Calculated properties

Calculations on In4PAs2Sb (#160) with r2SCAN meta-GGA yield a lattice parameter a of 4.361 Å, a c lattice constant of 42.85 Å, a ρ of 5.378 g cm⁻³ and a mean distance to the closest neighbouring atom of 2.638 Å.
With HSE06 hybrid DFT, we obtain for rocksalt zinc monoxide (#225) a lattice parameter a of 4.274 Å, a ρ of 6.921 g cm⁻³, a mean distance to the closest neighbouring atom of 2.137 Å, a shortest Zn–X distance (X in the first shell) of 2.137 Å and a distance from zinc to the furthest atom in its first coordination sphere of 2.137 Å. Experimentally, it has a = 4.28 Å (powder, energy-dispersive synchrotron X-ray diffraction) and a density of 6.91 g/cm³ (rock salt).